Simulation summary

2H-SiGe, ε_[11-20] = -4.5%, uniaxial; DFT-PBE; energy relative to the unstrained structure 22.21 meV per atom; tension-positive uniaxial stress -7.213 GPa
MoRu in P4/mmm; DFT-PBEsol; incompressibility 306 GPa
Ni3Sn2In2 in C2/m; DFT-PBEsol; V/N 17.5 A^3/atom
In<sub>3</sub>AlO<sub>6</sub> in R3, #146, biaxially strained by -1.6% in the (0001) plane; DFT-PBEsol; (0001) out-of-plane strain 1.526 %
Chevrel-phase Mo<sub>6</sub>PbS<sub>8</sub>; DFT-PBE; calculated density 5.984 g/cm3; mean NN distance 2.447 Å; unit-cell parameter a 9.295 Å; c lattice constant 11.56 Å; mean Pb-site bond distance (CN = 2) 2.832 Å; vs expt.: density 6.18 g/cm³ (Chevrel), a = 9.198, c = 11.442 Å (diffraction)
CuVAsO6 in Cc; DFT-PBEsol; V/N 12.9 A^3/atom
HgZnSeTe in P3m1, #156; DFT (r2SCAN); V/N 29.0 A^3/atom
WReS<sub>2</sub>Se<sub>2</sub> in P-6m2, #187, biaxially strained by +1.6% in the (11-20) plane; PBE+D3(BJ); V/N 18.6 A^3/atom
B1 magnesium sulfide; r2SCAN+D3(BJ)-ATM (remark: without LO-TO splitting); highest-frequency Γ mode without LO–TO splitting 247 1/cm; vs expt.: highest zone-centre phonon 240 cm⁻¹ (infrared spectroscopy)
Nb2Cr2CN in P4mm, -3% uniaxial strain along [100]; DFT (r2SCAN); D(E) averaged from about 0.2 eV below to about 0.2 eV above E<sub>F</sub> 0.372 states/eV per atom; energy relative to the unstrained structure 15.18 meV per atom; tension-positive uniaxial stress -14.88 GPa
indium oxyfluoride (InOF) in Fddd, #70, biaxially strained by +0.75% in the (010) plane; PET-OMat-S (machine-learned potential); energy relative to the unstrained structure 0.809 meV per atom; direction-averaged in-plane stress σ<sub>ip</sub> (positive for tension) 1.314 GPa
Ba2SrTi3O9 in P4/mmm, +0.5% uniaxial strain along [001]; MACE-MPA-0 (machine-learned potential); V/N 12.9 A^3/atom
Mn7Ni6Ga13 in R-3m; DFT-PBE; formation energy per atom -0.18 eV/atom
MgZnO<sub>2</sub> in R3m, #160, biaxially strained by -0.75% in the (10-10) plane; rigid-ion Morse (force field); lowest ω<sub>opt</sub>(Γ) (< 0 if imaginary) 108.5 1/cm
AgMnTlO3 in Pnma; PBE+U; unit-cell parameter a 13.49 Å; unit cell dimension b 3.727 Å; c lattice constant 8.475 Å
TiNb<sub>3</sub>Al<sub>2</sub>C<sub>2</sub> in P3m1, #156, biaxially strained by +1.2% in the (0001) plane; DFT-PBEsol; V/N 14.3 A^3/atom